{"compound": "TlCl (thallium chloride)", "space_group": "Fm-3m, #225", "system": "+0.75% uniaxial strain parallel to [001]", "method": "PET-OMAD-S (machine-learned potential)", "V/N [A^3/atom]": 32, "measured": "unstrained TlCl (Pm-3m): volume = 29.68 Å³/atom (diffraction)"}
{"compound": "RuPC", "space_group": "Pmm2, #25", "method": "DFT (PBE)", "V/N [A^3/atom]": 12}
{"compound": "IrNiGeSi", "space_group": "Pmc21", "system": "+1.2% uniaxial strain along [001]", "method": "r2SCAN meta-GGA", "V/N [A^3/atom]": 14}
{"compound": "rhombohedral Sb", "space_group": "R-3m", "system": "+0.75% uniaxial strain along [0001]", "method": "DFT (PBEsol)", "V/N [A^3/atom]": 30, "measured": "unstrained Sb (R-3m): volume = 30.14 Å³/atom (diffraction)"}
{"compound": "Ag4Bi", "space_group": "Ccce, #68", "system": "0.5 GPa", "method": "PW91", "V/N [A^3/atom]": 22}
{"compound": "antifluorite Mg2Sn", "space_group": "Fm-3m", "method": "optB86b-vdW", "V/N [A^3/atom]": 26, "measured": "volume = 25.73 Å³/atom (diffraction)"}
{"compound": "YAlBN3", "space_group": "Cmcm", "method": "rev-vdW-DF2", "V/N [A^3/atom]": 11}
{"compound": "TaVO5", "space_group": "Pm, #6", "method": "PET-MAD-S 1.6 (machine-learned potential)", "V/N [A^3/atom]": 12, "measured": "TaVO5 (Pnma): volume = 16.19 Å³/atom (diffraction)"}
{"compound": "HfSSe", "space_group": "P3m1, #156", "system": "+3% biaxial strain parallel to (0001)", "method": "r2SCAN+D3(BJ)-ATM", "V/N [A^3/atom]": 25}
{"compound": "Co3Ni4Cu", "space_group": "P3m1, #156", "system": "-3% biaxial strain parallel to (10-10)", "method": "EAM (force field)", "V/N [A^3/atom]": 11}
{"compound": "ordered Sn0.5Ge0.5Se", "space_group": "Pmc21, #26", "system": "-3% uniaxial strain parallel to [100]", "method": "rVV10", "V/N [A^3/atom]": 27}
{"compound": "TiVO3", "space_group": "R-3, #148", "system": "+2% biaxial strain parallel to (0001)", "method": "SevenNet-0 (machine-learned potential)", "remark": "not the ground state", "V/N [A^3/atom]": 11}